Simulation summary

[CHGNet 0.3.0 (machine-learned potential)] NiSn [Pm-3m]: volume = 16 Å³/atom [lab value: NiSn (P63/mmc): volume 18.18 Å³/atom (diffraction)]